DFT results

Q: What does DFT-PBE give for Sn₅GeSi₄ (space group R3m) (ε_biax = +2% in the (112̄0) plane)?
A: The density of states within about 0.2 eV of the Fermi level is 0.192 states/eV per atom.

Task: estimate the DFT (LDA) result for B₃NPAs (space group P3m1).
Answer: volume 10.3 Å³/atom

Q: What does PBE+D3(BJ) give for K2CdSiSe4 (space group I-4)?
A: The calculated smallest direct gap is 1.960 eV.

Task: estimate the DFT-PBEsol result for Ga₃PAs₂ (space group P6₃mc).
Answer: lattice constant a 3.936 Å, lattice constant c 19.47 Å, density 4.958 g/cm³ and mean distance to the nearest neighbour 2.401 Å

Q: What does DFT-PBE give for Lu₂Sc₂Si₃ (space group P6̄m2) (external pressure of 6 GPa)?
A: The density of states within about 0.2 eV of the Fermi level is 0.648 states/eV per atom.

Q: What does DFT-r2SCAN give for Hf₃SnO₈ (space group Immm)?
A: The energy of formation is -3.27 eV/atom.

Q: What does DFT-r2SCAN give for beta-gallium mononitride (remark: without LO-TO splitting)?
A: The top optical phonon is 544 cm-1.
When it is measured, the highest zone-centre phonon is 552 cm⁻¹.

Q: What does optB88-vdW give for ScVBr₆ (space group P3̄1m) (+2% uniaxial deformation along [11̄00], cell otherwise fixed)?
A: The density of states within about 0.2 eV of the Fermi level is 0.742 states/eV per atom, the spin polarisation near the Fermi level is 100 % and the largest spin moment on one atom is 1.901 μB.

Q: What does DFT-PBEsol give for NiFe (space group R-3m)?
A: The density of states within about 0.2 eV of the Fermi level is 0.908 states/eV per atom, the mean Fermi velocity is 3.495 10⁵ m/s, the spin polarisation near the Fermi level is -46.20 %, the largest spin moment on one atom is 2.399 μB, the Drude plasma energy (mean over directions) is 6.094 eV and the Drude plasma energy (in the basal plane) is 6.375 eV.
When NiFe (alloy, Fm-3m) is measured, the ordered moment is 2.6 μB (for Fe, neutron diffuse scattering).

Task: estimate the DFT (LDA) result for MgZnO₂ (space group R3̄m).
Answer: mean electron mass 0.27 m_e

Q: What does DFT (LDA) give for Pb₁₁Bi (space group Pmm2) (remark: doubtful)?
A: The density of states within about 0.4 eV of the Fermi level is 0.467 states/eV per atom.

Q: What does DFT (LDA) give for fcc Ir (space group Fm-3m)?
A: The bulk modulus is 391 GPa.
When it is measured, the bulk modulus is 373 GPa (fcc, 298 K, from single-crystal elastic constants).